Crystal; Symmetry; Method; Remark; Result; measured
RhSi; P21/c; revPBE+D3; -; "cell parameter a 4.555 Å; lattice parameter b 4.568 Å; unit-cell edge length c 5.453 Å; lattice angle β 117.40 degrees"; a = 4.589, b = 4.573, c = 5.524 Å (powder, on the paper's own axes)
Ba₆Al₄(B₆O₁₃)(B₆O₁₄)(BO₃)₂; P1̄; PBE+D3; -; "cell parameter a 7.048 Å; lattice parameter b 13.924 Å; unit-cell edge length c 14.773 Å; lattice angle α 86.55 degrees; lattice angle β 89.07 degrees; unit-cell parameter γ 83.53 degrees"; -
Ca₂InNbO₆; P2₁/c; LDA; -; "cell parameter a 5.428 Å; lattice parameter b 5.661 Å; unit-cell edge length c 9.527 Å; lattice angle β 125.01 degrees"; -
Bi₂Hg₃S₂Cl₈; C2/m; B3LYP; -; "cell parameter a 13.370 Å; lattice parameter b 7.696 Å; unit-cell edge length c 9.678 Å; lattice angle β 115.74 degrees"; a = 12.938, b = 7.383, c = 9.261 Å (on the paper's own axes)
TiOBr; Pmmn; RPBE; it relaxed far from the starting structure; "cell parameter a 3.415 Å; lattice parameter b 4.106 Å; unit-cell edge length c 9.851 Å"; a = 3.485 Å (short in-plane axis, on the paper's own axes)
CuAu-I-type MnPt; -; HSE06+D3; -; "cell parameter a 2.833 Å; unit-cell edge length c 3.607 Å"; a = 2.83, c = 3.665 Å (L1_0, primitive tetragonal cell)
HfGeO₄; I4₁/a; SCAN; -; "cell parameter a 4.846 Å; unit-cell edge length c 10.481 Å"; a = 4.862 Å (scheelite, X-ray diffraction)
Gd(NO₃)(OH)₂; P2₁; PBE; -; "cell parameter a 6.481 Å; lattice parameter b 3.760 Å; unit-cell edge length c 7.931 Å; lattice angle β 95.53 degrees"; -
α-Cd₃P₂; -; OFR2; -; "cell parameter a 8.734 Å; unit-cell edge length c 12.264 Å"; a = 8.746 Å (tetragonal, 300 K)
m-ZrO₂; -; revTPSS; -; "cell parameter a 5.140 Å; lattice parameter b 5.262 Å; unit-cell edge length c 5.301 Å; lattice angle β 99.19 degrees"; a = 5.151, b = 5.212, c = 5.317 Å (high-resolution neutron powder diffraction, on the paper's own axes)
KOH; P2₁/c; PBE; -; "cell parameter a 5.774 Å; lattice parameter b 3.997 Å; unit-cell edge length c 8.022 Å; lattice angle β 110.95 degrees"; a = 5.947 Å (77 K, neutron powder diffraction, on the paper's own axes)
HoAu₃; Pmmn; BEEF-vdW; -; "cell parameter a 5.061 Å; lattice parameter b 6.265 Å; unit-cell edge length c 5.196 Å"; a = 4.966, b = 6.06, c = 5.086 Å (diffraction, on the paper's own axes)
CrF₃; R3̄c; PBE+D3; D3 may have made this false; "cell parameter a 4.963 Å; unit-cell edge length c 13.321 Å"; a = 4.98, c = 13.22 Å (trigonal)
zircon-type ScPO₄; -; revPBE+D3; -; "cell parameter a 6.592 Å; unit-cell edge length c 5.824 Å"; a = 6.573, c = 5.792 Å (powder X-ray diffraction)
TbB₄; P4/mbm; vdW-DF2; -; "cell parameter a 7.175 Å; unit-cell edge length c 4.087 Å"; a = 7.119, c = 4.029 Å (tetragonal)
Ag₃CuS₂; I4₁/amd; r²SCAN; -; "cell parameter a 8.537 Å; unit-cell edge length c 12.064 Å"; a = 8.671, c = 11.757 Å (diffraction)
luberoite (Pt₅Se₄); -; PBE; -; "cell parameter a 6.669 Å; lattice parameter b 4.691 Å; unit-cell edge length c 11.274 Å; lattice angle β 101.50 degrees"; a = 6.577, b = 4.61, c = 11.122 Å (X-ray diffraction, on the paper's own axes)
claudetite I (As₂O₃); -; r2SCAN+D4; -; "cell parameter a 4.540 Å; lattice parameter b 12.912 Å; unit-cell edge length c 6.710 Å; lattice angle β 127.84 degrees"; a = 4.546, b = 13.001 Å (X-ray diffraction, on the paper's own axes)
LiSrAl₃N₄; P1̄; r2SCAN+D4; -; "cell parameter a 5.820 Å; lattice parameter b 7.450 Å; unit-cell edge length c 9.890 Å; lattice angle α 83.60 degrees; lattice angle β 76.82 degrees; unit-cell parameter γ 79.58 degrees"; -
Ba3ThSe7; Imm2; HSE06; -; "cell parameter a 5.839 Å; lattice parameter b 12.540 Å; unit-cell edge length c 9.600 Å"; -
anti-La2O3-type Mg₃Sb₂; -; MS2; -; "cell parameter a 4.558 Å; unit-cell edge length c 7.211 Å"; a = 4.57, c = 7.23 Å (La2O3 type (D5_2))
K₃Nb₂AsSe₁₁; Cc; RPBE; it relaxed far from the starting structure; "cell parameter a 15.733 Å; lattice parameter b 14.088 Å; unit-cell edge length c 10.509 Å; lattice angle β 97.85 degrees"; -
Na₂SiO₃; Cmc2₁; HSEsol; -; "cell parameter a 10.465 Å; lattice parameter b 6.041 Å; unit-cell edge length c 4.772 Å"; a = 10.43, b = 6.02, c = 4.81 Å (diffraction, on the paper's own axes)
rock salt SrO; -; PBE0; -; cell parameter a 5.153 Å; a = 5.14 Å (rock salt, 298 K)
B2 GdRh; -; vdW-DF-cx; -; cell parameter a 3.412 Å; a = 3.442 Å (CsCl type)
tetragonal YPO₄; -; HSE06+D3; -; "cell parameter a 6.849 Å; unit-cell edge length c 5.987 Å"; a = 6.895, c = 6.028 Å (xenotime)
CaSiN₂; Pbca; vdW-DF2; -; "cell parameter a 5.224 Å; lattice parameter b 10.392 Å; unit-cell edge length c 14.973 Å"; a = 5.123, b = 10.207, c = 14.823 Å (150 K, diffraction, on the paper's own axes)
bismuthinite (Bi₂S₃); -; BLYP; it relaxed far from the starting structure; "cell parameter a 14.110 Å; lattice parameter b 4.114 Å; unit-cell edge length c 11.286 Å"; a = 11.345, b = 3.994, c = 11.193 Å (diffraction, on the paper's own axes)
Na6Si3OS8; P21/c; PBEsol; -; "cell parameter a 6.778 Å; lattice parameter b 14.333 Å; unit-cell edge length c 17.421 Å; lattice angle β 112.30 degrees"; -
Mg₃Cd; P6₃/mmc; HSEsol; -; "cell parameter a 6.231 Å; unit-cell edge length c 5.072 Å"; a = 6.31 Å (hP8)
RbTiO(AsO₄); Pna2₁; r2SCAN+rVV10; -; "cell parameter a 13.208 Å; lattice parameter b 6.670 Å; unit-cell edge length c 10.711 Å"; a = 13.261, b = 6.679, c = 10.769 Å (295 K, diffraction, on the paper's own axes)
alpha-SnO; P4/nmm; revPBE+D3; -; "cell parameter a 3.835 Å; unit-cell edge length c 4.669 Å"; a = 3.793 Å (litharge type (B10))